{"formula": "Zn2NCl", "sg": "No. 156", "case": "+1% biaxial strain in the (0001) plane", "xc": "PBE+D3(BJ)", "lowest optical phonon frequency at Γ (imaginary shown as negative) [cm^-1]": 69.67}
{"formula": "CuInF4", "sg": "Cmmm", "xc": "DFT (PBE)", "computed E_g [eV]": 0.00}
{"formula": "PbFeLa3O8", "sg": "No. 63", "xc": "PBE+U", "lattice constant a [Å]": 6.095, "b [Å]": 17.90, "cell length c [Å]": 7.498}
{"formula": "Hg5SSe4", "sg": "No. 160", "case": "+2% uniaxial strain along [0001]", "xc": "Stillinger-Weber (force field)", "total energy per atom referenced to zero strain [meV/atom]": 2.141, "uniaxial stress (tension positive) [GPa]": 1.260}
{"formula": "Mg2CdZn2O5", "sg": "R3m", "case": "+1.5% biaxial strain in the (10-10) plane", "xc": "DFT (PBE)", "cell length c [Å]": 41.94, "volumetric mass density [g cm⁻³]": 4.628, "nearest-neighbor distance averaged over all atoms [Å]": 2.021, "shortest Cd–neighbor distance in the first coordination shell [Å]": 2.184, "longest Cd–neighbour distance in the first coordination sphere [Å]": 2.254, "ε_⊥ (normal to the (10-10) plane) [%]": -1.522}
{"formula": "Ti5HfN6", "sg": "No. 12", "xc": "LAK", "average volume per atom [Å³ per atom]": 10.2}
{"formula": "Sn3SiO8", "sg": "No. 12", "xc": "DFT (PBEsol)", "m_h* (harmonic average over directions) [m_e]": 1.480}
{"formula": "Pd2Pt2Fe3Mn", "sg": "No. 47", "case": "-1.2% uniaxial strain along [100]", "xc": "DFT (PBEsol)", "magnetic moment [μ_B/atom]": 1.65}
{"formula": "Hf4S7Se", "sg": "No. 156", "xc": "PET-MAD-S 1.6+D3(BJ) (machine-learned potential)", "average volume per atom [Å³ per atom]": 22.7}
{"formula": "MoW2TaN4", "sg": "No. 164", "case": "-2.4% biaxial strain in the (0001) plane", "xc": "DFT (PBE)", "computed E_g [eV]": 0.00}
{"formula": "Al3CuNiCo", "sg": "No. 38", "case": "+1.5% shear strain between [100] and [001]", "xc": "EAM (force field)", "total energy per atom referenced to zero strain [meV/atom]": 0.592, "stress in shear [GPa]": 0.948}
{"formula": "In4P2AsSb", "sg": "P-4m2", "case": "at 8 GPa", "xc": "DFT (PBE)", "average volume per atom [Å³ per atom]": 26.0}
{"formula": "Ge2InSbTe5", "sg": "No. 160", "xc": "rev-vdW-DF2", "formation energy per atom [eV atom⁻¹]": -0.13}
{"formula": "SnVSe4", "case": "sheet, +1% uniaxial strain in its plane, at right angles to a shortest lattice vector", "xc": "DFT (PBEsol)", "density of electronic states g(E) within roughly 0.2 eV on either side of the Fermi level [states/eV per atom]": 0.468, "total energy per atom referenced to zero strain [meV/atom]": 0.680, "uniaxial membrane stress (negative in compression) [N/m]": 0.640}
{"formula": "InScN2", "sg": "No. 166", "xc": "PBE0+D3(BJ)", "computed E_g [eV]": 3.83}
{"formula": "Al4Ga4NP7", "sg": "No. 8", "xc": "r2SCAN meta-GGA", "electron effective mass [m_e]": 0.22}
{"formula": "FeSb2", "sg": "Pnnm", "case": "started as Pnn2", "xc": "DFT-LDA", "remark": "doubtful: it includes the strain energy of another functional's geometry", "ΔE (vs. Pnnm phase) [meV/atom]": 0.01}
{"formula": "Ni2B (dinickel boride)", "sg": "No. 140", "xc": "DFT (PBE)", "average volume per atom [Å³ per atom]": 8.8, "experiment": "volume 8.82 Å³/atom (diffraction)"}
{"formula": "Hg3MnRbF9", "sg": "No. 188", "xc": "PBE+U", "largest atomic spin magnetic moment [μB]": 4.650}
{"formula": "HfSn3O6", "sg": "P4/mmm", "xc": "HSE06@PBE", "computed smallest direct gap [eV]": 2.833}
{"formula": "BiSbSe2Te", "case": "sheet", "xc": "DFT (PBE)", "lowest optical phonon frequency at Γ (imaginary shown as negative) [cm^-1]": 43.51}
{"formula": "Sn4Cr3PbO12", "sg": "No. 204", "xc": "r2SCAN meta-GGA", "magnetic moment [μ_B/atom]": 0.20}
{"formula": "NbRuCoAl", "sg": "P4mm", "case": "+2% uniaxial strain along [001]", "xc": "DFT (PBE)", "remark": "without LO-TO splitting", "maximum zone-center phonon frequency (no LO-TO splitting) [cm^-1]": 348}
{"formula": "La2PdCuSb4", "sg": "P-4m2", "case": "+3% shear strain between [110] and [001]", "xc": "PET-MAD-S 1.6 (machine-learned potential)", "total energy per atom referenced to zero strain [meV/atom]": 1.373, "stress in shear [GPa]": 0.629}
{"formula": "Ge2TeSe", "case": "sheet, +2% uniaxial strain along a shortest lattice vector, other dimensions held", "xc": "RPBE", "m_h* (harmonic average over directions) [m_e]": 0.278}
{"formula": "RhHfGe", "sg": "No. 189", "case": "at 4 GPa", "xc": "DFT (PBEsol)", "average volume per atom [Å³ per atom]": 15.7}
{"formula": "TiTaCN", "sg": "R3m", "xc": "PW91", "formation energy per atom [eV atom⁻¹]": -1.28}
{"formula": "LuSc2LaO6", "sg": "No. 146", "case": "on the lattice of LaSc2BiO6", "xc": "HSE06 hybrid DFT", "computed E_g [eV]": 5.75}
{"formula": "InAg", "sg": "No. 123", "case": "+3% biaxial strain in the (110) plane, other dimensions held", "xc": "r2SCAN meta-GGA", "density of electronic states g(E) within roughly 0.2 eV on either side of the Fermi level [states/eV per atom]": 0.330, "avg. Fermi velocity v_F [10⁵ m/s]": 12.74, "total energy per atom referenced to zero strain [meV/atom]": 15.67, "mean in-plane normal stress in the tension-positive convention [GPa]": 3.732}
{"formula": "TiSiO4", "sg": "Cmmm", "xc": "DFT (PBE)", "remark": "doubtful", "lowest optical phonon frequency at Γ (imaginary shown as negative) [cm^-1]": 25.84, "average high-frequency dielectric constant": 5.748, "directionally averaged long-wavelength refractive index": 2.397}
{"formula": "ReVS4", "case": "sheet, on the lattice of MoReS4", "xc": "DFT (PBEsol)", "E_vac − E_VBM [eV]": 5.66}
{"formula": "YRbS2", "sg": "No. 166", "xc": "GLLB-SC", "m_h* (harmonic average over directions) [m_e]": 0.705}